First-principles data

Cd2PH (space group P-6m2), at 6 GPa
functional: AM05
density of states within about 0.2 eV of the Fermi level: 0.081 states/eV per atom

SiO2 (space group P1, #1), under biaxial strain of +1% in the (001) plane, other dimensions fixed
functional: DFT (PBEsol)
electron effective mass: 0.58 m_e
measured: SiO2 (amorphous): electron mass = 0.5 m_e (film, tunnelling effective mass, thermally grown thin oxide, Fowler-Nordheim tunnelling)

Ru2SrBaO6 (space group P4/mmm, #123), biaxial ε∥ = -1.5%, (001) plane
functional: DFT (PBE)
volume: 13 Å³/atom

MoWS3Se (space group P3m1, #156), -3.6% strain applied along the [0001] axis
functional: PBE+D3(BJ)
volume: 17 Å³/atom

Sn3CdO4 (space group P4mm, #99)
functional: DFT-LDA
hole mass (harmonic mean over directions): 0.916 m_e

Zn3CdS2Te2 (space group P-4m2, #115), biaxial ε∥ = -0.8%, (001) plane
functional: Stillinger-Weber (force field)
volume: 25 Å³/atom

ZnSnO2 (space group P4mm)
functional: vdW-DF
volume: 19 Å³/atom

Al2GaN3 (space group Cm, #8), -2.4% strain applied along the [100] axis
functional: GLLB-SC
hole mass (harmonic mean over directions): 0.678 m_e

NbNO (space group I41md, #109), biaxial ε∥ = +1.5%, (001) plane
functional: DFT (PBEsol)
computed smallest direct gap: 1.357 eV
measured: NbNO (P21/c): band gap = 2.1 eV (film)

InSb, two-dimensional crystal
functional: DFT (PBEsol)
work function: 4.3 eV

SnWNi2 (space group Fm-3m, #225)
functional: revPBE
density of states within about 0.2 eV of the Fermi level: 1.089 states/eV per atom
mean Fermi velocity: 2.789 10⁵ m/s

ZrPbBa2O6 (space group P4/mmm, #123)
functional: DFT (PBE)
formation energy: -2.5 eV/atom

rutile-type IrO2
functional: DFT-LDA
lowest optical phonon at the zone centre (negative if imaginary): 165.7 cm⁻¹

ScFe3Pt3P4 (space group Amm2), spins ferromagnetic
functional: DFT (PBE)
lattice constant a: 3.609 Å
lattice constant b: 7.054 Å
lattice constant c: 11.66 Å
density: 10.31 g/cm³
mean distance to the nearest neighbour: 2.306 Å

ordered Hf0.6Zr0.4N (space group Immm, #71), biaxial ε∥ = +2%, (100) plane
functional: PET-OMAD-S (machine-learned potential)
energy relative to the unstrained cell: 13.07 meV/atom
mean in-plane stress, positive in tension: 8.824 GPa

delta-Al3Pd2, biaxial ε∥ = -3%, (11-20) plane
functional: PET-OMat-S (machine-learned potential)
energy relative to the unstrained cell: 23.80 meV/atom
mean in-plane stress, positive in tension: -8.288 GPa